Formula & Symmetry & Case & Method & Remark & Result & experimental value \\
\hline
Au3Bi2PS6 & P-3m1 & - & DFT-PBE & - & N(E) within ~0.4 eV of E$_F$ 0.245 states/eV per atom & - \\
Pb2PTaO6 & Amm2 & - & HSE06@PBE & - & theoretical band gap 1.5 eV & - \\
Al$_5$GaP$_6$ & No. 157 & - & PET-OMat-S (machine-learned potential) & - & formation energy -0.6 eV atom⁻¹ & - \\
Ga$_8$P$_3$As$_5$ & No. 38 & - & DFT (LDA) & - & formation energy -0.4 eV atom⁻¹ & - \\
Sr2ZrTiO6 & P4/mcc & +3% biaxial strain in the (001) plane & DFT-HSE06 & - & theoretical direct gap E$_g$,dir 3.952 eV & - \\
CdZnGeO$_4$ & No. 74 & - & HSE06@PBE & - & theoretical direct gap E$_g$,dir 2.237 eV & - \\
CuS (copper(II) sulfide) & No. 216 & - & r²SCAN+D3(BJ) & - & formation energy -0.3 eV atom⁻¹ & CuS (P63/mmc): formation enthalpy = -54 kJ/mol (298 K, thermochemical tables) \\
antifluorite Na2Se & Fm-3m & -2% uniaxial strain along [001] & MS2 & - & strain energy per atom 1.393 meV/atom; longitudinal stress in uniaxial tension (+) or compression (−) -0.813 GPa & - \\
MgB & No. 194 & - & DFT-r2SCAN & - & volume 13 Å³ per atom & - \\
hexagonal Mn$_3$Ga & - & - & DFT-r2SCAN & not the ground state & N(E) within ~0.2 eV of E$_F$ 0.895 states/eV per atom; degree of spin polarisation around E$_F$ 21.52 %; maximum local spin moment 2.907 Bohr magnetons & ordered moment = 2.4 μB (D0_19, for Mn) \\
SnSi2 & I-4m2 & -2.25% biaxial strain in the (001) plane & PET-OMAD-S (machine-learned potential) & - & volume 24 Å³ per atom & - \\
W$_6$MoN$_7$ & No. 187 & - & DFT-PBEsol & - & N(E) within ~0.4 eV of E$_F$ 0.511 states/eV per atom & - \\
gamma-dicalcium silicate & - & +2.4% biaxial strain in the (010) plane, other dimensions held & DFT-PBEsol & - & mean NN distance 1.851 Å; d$_{min}$(Si–first shell) 1.648 Å; distance from Si to its farthest first-shell neighbor 1.675 Å & - \\
GeAl$_2$ & No. 164 & - & DFT-PBE & - & lowest optical-branch frequency at the BZ center (negative for an imaginary mode) 65.99 cm-1 & - \\
Hf$_3$TiB$_4$ & No. 65 & - & DFT-PBE & - & N(E) within ~0.2 eV of E$_F$ 0.532 states/eV per atom & - \\
Co2NiSn & Fm-3m & - & DFT (LDA) & - & volume 12 Å³ per atom & - \\
Ta$_3$Fe$_2$Rh & No. 65 & - & DFT-PBE & - & a 4.382 Å; cell length b 13.08 Å; cell length c 3.165 Å & - \\
BaCa$_2$F$_6$ & No. 164 & - & DFT-PBE & - & theoretical band gap 6.9 eV & - \\
GdAlB$_4$ & No. 65 & - & PBE+U & - & maximum local spin moment 6.870 Bohr magnetons & - \\
Al$_5$PAs$_4$ & No. 160 & +1% biaxial strain in the (0001) plane & revTPSS & - & volume 23 Å³ per atom & - \\
CoCu & No. 65 & - & DFT-PBEsol & - & total magnetic moment per atom 0.8 μB per atom & - \\
Ta$_3$Zn & No. 25 & - & vdW-DF-cx & - & N(E) within ~0.2 eV of E$_F$ 0.893 states/eV per atom & - \\
Al$_3$P$_2$As & No. 44 & -0.75% uniaxial strain along [001] & DFT-PBEsol & - & a 3.928 Å; cell length b 11.78 Å; cell length c 5.496 Å; mass per unit volume 2.844 g/cm³; mean NN distance 2.380 Å; d$_{min}$(P–first shell) 2.368 Å & - \\
Sc$_2$RuBiO$_6$ & No. 146 & - & DFT-PBEsol & - & formation energy -2.2 eV atom⁻¹ & - \\
LaYAl$_2$O$_6$ & No. 155 & +1.2% uniaxial strain along [11-20] & PET-MAD-S 1.6+D3(BJ) (machine-learned potential) & - & longitudinal stress in uniaxial tension (+) or compression (−) 4.079 GPa & - \\
Sr$_2$RuTiO$_6$ & No. 87 & - & DFT-PBE & - & total magnetic moment per atom 0.2 μB per atom & - \\
HfSnO$_4$ & No. 65 & +1% uniaxial strain along [001] & vdW-DF & - & strain energy per atom 1.204 meV/atom; longitudinal stress in uniaxial tension (+) or compression (−) 2.971 GPa & - \\
Mg$_3$P$_2$ (magnesium phosphide) & No. 164 & - & DFT-PBEsol & - & elastic constant C$_{13}$ 33.25 GPa; elastic constant C$_{33}$ 104.0 GPa; elastic constant C$_{44}$ 33.21 GPa; Hill-averaged Poisson ratio 0.297; longitudinal sound velocity v$_l$ (polycrystalline) 6.700 km s⁻¹; isotropic aggregate V$_S$ 3.601 km s⁻¹ & - \\
WCoSi$_4$ & No. 123 & - & SevenNet-l3i5 (machine-learned potential) & - & volume 15 Å³ per atom & - \\
LiMgPtSn & No. 216 & - & DFT-PBEsol & - & a 6.415 Å; mass per unit volume 8.679 g/cm³; mean NN distance 2.778 Å & a = 6.397 Å (diffraction) \\
PdMn$_2$ & No. 164 & - & DFT-r2SCAN & not the ground state & N(E) within ~0.2 eV of E$_F$ 0.486 states/eV per atom; mean magnitude of the group velocity on the Fermi surface 4.446 10⁵ m/s; degree of spin polarisation around E$_F$ -38.76 %; maximum local spin moment 3.765 Bohr magnetons & - \\
KGaSe$_2$ & No. 122 & - & DFT-PBEsol & - & volume 28 Å³ per atom & - \\